DFT results

crystal	symmetry	system	functional	remark	result	measured
ZrSn<sub>3</sub>O<sub>8</sub>	P-42<sub>1</sub>m, No. 113	(110) facet	r²SCAN	-	surface energy 1.20 J/m2	-
Hf<sub>2</sub>Te	P4/nmm, No. 129	-	rev-vdW-DF2	-	density 11.30 g/cm³; energy above competing phases 14 meV/atom; states at Fermi level 0.55 per eV per atom	-
La<sub>23</sub>RuO<sub>26</sub>(O<sub>2</sub>)<sub>11</sub>	Pm, No. 6	(011) facet	r²SCAN	perhaps lowered by a distortion	surface energy 0.79 J/m2	-
Ni<sub>16</sub>Pt<sub>15</sub>AuGe<sub>7</sub>Si<sub>24</sub>B	P1, No. 1	(01-1) facet, non-spin-polarized	r²SCAN	-	surface energy 1.33 J/m2	-
CoNi<sub>3</sub>Pt<sub>2</sub>	C2/m, No. 12	-	r²SCAN	-	shear modulus 98 GPa; Young's modulus 256 GPa	-
ZnAs2O4	P42/mbc	-	r²SCAN+rVV10	-	density 4.73 g/cm³; energy above competing phases 15 meV/atom; cohesive energy 4.14 eV/atom	ZnAs2O4 (leiteite, P21/c): density 4.62 g/cm³ (single crystal)
ZnBe<sub>2</sub>Se<sub>3</sub>	Imm2, No. 44	-	r²SCAN+rVV10	-	bulk modulus 76 GPa	-
Rb<sub>2</sub>Ta<sub>2</sub>WTeO<sub>12</sub>	C2/m, No. 12	-	r²SCAN	-	magnetic moment 0.00 μB/atom	-
RbAc<sub>6</sub>P<sub>5</sub>Te<sub>2</sub>	R-3m, No. 166	(0001) facet	r²SCAN	may be polar	surface energy 0.87 J/m2	-
Pd<sub>2</sub>CuAg	R-3m, No. 166	(0001) facet	learned potential, on a structure that it relaxed and DFT didn't	-	adsorption energy of OOH by a learned potential, on a structure that it relaxed and DFT didn't 4.42 eV	-
LiMgPt<sub>2</sub>	Fm-3m, No. 225	-	r²SCAN	-	formation energy -0.73 eV/atom	-
C40 niobium disilicide	-	O interstitial defect (O<sub>i</sub>)	r²SCAN	in a cell of 18 atoms	binding energy of one added O atom 0.41 eV; volume that one added O atom takes up 9.6 Å³	-
zinc hexafluorostannate	R-3, No. 148	-	r²SCAN	-	volume 13.3 Å³/atom	volume 13.55 Å³/atom (diffraction)
Tl<sub>4</sub>PbCdV<sub>6</sub>O<sub>24</sub>	C2/m, No. 12	-	r²SCAN+U	-	magnetic moment 0.00 μB/atom	-
ZnInSbTe	Pmn21	-	r²SCAN+rVV10	-	magnetic moment 0.00 μB/atom	-
Ta<sub>2</sub>NbBi	P4/nmm, No. 129	-	r²SCAN	-	formation energy -0.01 eV/atom	-